compound & symmetry & case & theory & remark & result & experiment \\
\hline
trigonal As2BaPb2 & P-3m1, trigonal & - & HSE & - & calculated least direct gap 0.22 eV & - \\
ThPt & Cmcm & - & r²SCAN+rVV10 & - & magnetic moment 0.00 μB/atom & - \\
tetragonal MnNNi & P4/mmm, tetragonal & - & PBEsol, fully quasi-harmonic & - & mean linear thermal expansion at 300 K in the full quasi-harmonic approximation by PBEsol 6.8 10⁻⁶/K & - \\
orthorhombic Cs2H2S & Amm2, orthorhombic & - & r²SCAN & - & calculated band gap 3.02 eV & - \\
N2O5 & C2/c & - & HSE & - & calculated band gap 5.92 eV & - \\
HgZrO3 & C2/m & - & r²SCAN+D4 & - & lowest optical vibration 55 cm⁻¹; highest vibration at Γ, with the longitudinal shift 794 cm⁻¹; total width of the hyperbolic ranges 499 cm⁻¹; lowest polar vibration 104 cm⁻¹ & - \\
tetragonal CrLiS2 & I41/amd, tetragonal & - & r²SCAN+rVV10 & - & density-of-states mass of the electrons 0.97 mₑ; electron mass in the lightest direction 0.27 mₑ; electron mass in the heaviest direction 15.7 mₑ; electrons' distance to the next band at their edge 0.31 eV; density-of-states mass of the holes 1.91 mₑ; hole mass in the lightest direction 0.63 mₑ & - \\
rhombohedral AgCrTe2 & R3m, rhombohedral & - & r²SCAN+rVV10 & - & magnetic moment 0.00 μB/atom & - \\
cubic In2LiRh & Fm-3m, cubic & - & r²SCAN & - & resistivity at 300 K 8.7 μΩ cm & - \\
Lu2Ni2Pb & Cmmm & - & r²SCAN+rVV10 & - & formation energy -0.52 eV/atom & - \\
Ta4AlP & P4/mcc & - & r²SCAN & - & volume 16.2 Å³/atom & - \\
trigonal AlV5 & P-3m1, trigonal & - & r²SCAN & - & density 5.59 g/cm³; cohesive energy 4.66 eV/atom; states at Fermi level 1.01 per eV per atom & - \\
tetragonal BaI4SeSn2 & I4/mcm, tetragonal & - & r²SCAN+rVV10 & - & hole mass in the heaviest direction 33.28 mₑ; holes' distance to the next band at their edge 0.00 eV; electrons' least distance to the next band, among the states near their edge 0.10 eV; holes' least distance to the next band, among the states near their edge 0.00 eV & - \\
Li2YBiS4 & R-3m & - & GGA-PBE & - & calculated band gap 1.66 eV & - \\
trigonal BO3PbRb & P3, trigonal & - & r²SCAN & - & magnetic moment 0.00 μB/atom & - \\
RbBrF6 & R-3 & - & r²SCAN & - & formation energy -1.58 eV/atom & - \\
KAcSn2O6 & R32 & - & r²SCAN & - & formation energy -2.35 eV/atom & - \\
PdGa & P213 & - & r²SCAN & - & phonon-limited resistivity at 300 K along the best direction in r2SCAN 14.49 μΩ cm; ratio of the highest to the lowest resistivity by direction in r2SCAN 1; phonon-limited resistivity at 77 K by Ziman's formula 2.57 μΩ cm; rise of the phonon-limited resistivity with temperature at 300 K in r2SCAN 0.354 % per K; Drude lifetime of the electrons at 300 K in r2SCAN 15.4 fs; plasma energy in r2SCAN 4.69 eV & - \\
monoclinic BaBeS2 & C2/c, monoclinic & - & r²SCAN & - & magnetic moment 0.00 μB/atom & - \\
hexagonal BrIZr & P-6m2, hexagonal & temperature: 300 & Boltzmann equation in r²SCAN+rVV10 & - & mean lattice thermal conductivity at 300 K by the Boltzmann equation in r2SCAN 11.08 W/(m K) & - \\
Pt4Zn3Al & I4/mmm & - & PET-MAD, harmonic, on a structure that the potential relaxed and DFT didn't & - & lowest optical phonon at Γ (negative if imaginary) by a learned potential 34 cm⁻¹; highest phonon at Γ without the LO shift by a learned potential 262 cm⁻¹; lowest phonon among the waves that double the cell (negative if imaginary) by a learned potential 47 cm⁻¹; most imaginary phonon (negative, or 0 if there is none) by a learned potential 0 cm⁻¹; top of the phonon spectrum by a learned potential 303 cm⁻¹; mean phonon frequency by a learned potential 146 cm⁻¹ & - \\
CsSmSe2 & R-3m & - & HSE & 4f levels left out & calculated band gap 2.53 eV & - \\
rhombohedral ClNSr2 & R-3m, rhombohedral & - & r²SCAN+rVV10 & - & density 4.11 g/cm³; energy above competing phases -100 meV/atom; cohesive energy 4.25 eV/atom & - \\
rhombohedral Bi2PoTe2 & R-3m, rhombohedral & - & r²SCAN+D4 & - & density 8.10 g/cm³; energy above competing phases 24 meV/atom & - \\
tetragonal CdGa2N4Si & I-42m, tetragonal & - & a calculation of effective masses (r²SCAN on HSE06's structure, without spin-orbit coupling) & - & hole mass in the lightest direction 1.17 mₑ; hole mass in the heaviest direction 1.63 mₑ; holes' distance to the next band at their edge 1.35 eV; electrons' least distance to the next band, among the states near their edge 1.37 eV; holes' least distance to the next band, among the states near their edge 1.10 eV & - \\
rhombohedral Al3B4O12Sc & R32, rhombohedral & temperature: 300 & r²SCAN & - & lattice thermal conductivity along c at 300 K by the Boltzmann equation in r2SCAN 11.52 W/(m K) & - \\
tetragonal Mg3O12Si3Tb2 & I41/acd, tetragonal & - & r²SCAN & - & volume 10.7 Å³/atom & - \\
hexagonal As4BrNaO6 & P6/mmm, hexagonal & - & r²SCAN+rVV10 & without LO-TO splitting & highest zone-center phonon 818 cm-1 & - \\
trigonal SeTaTe & P3m1, trigonal & - & r²SCAN+rVV10, from the Fermi surface & - & mean plasma frequency 4.12 eV & - \\
cubic Cl3CsHg & Pm-3m, cubic & - & r²SCAN+rVV10 & - & formation energy -1.50 eV/atom & - \\
L21 Co2FeSi & - & - & r²SCAN & - & largest atomic moment 3.10 μB; magnetisation 1.59 T; size of the spin polarisation at Fermi level 70 % & ordered moment = 2.6 μB (L2_1 full Heusler, for Fe, 300 K, XMCD at L2), saturation magnetisation = 1.546 T (bulk) \\
Si12O23 & P1 & - & r²SCAN & - & density 2.28 g/cm³; energy above competing phases 37 meV/atom; cohesive energy 6.41 eV/atom & - \\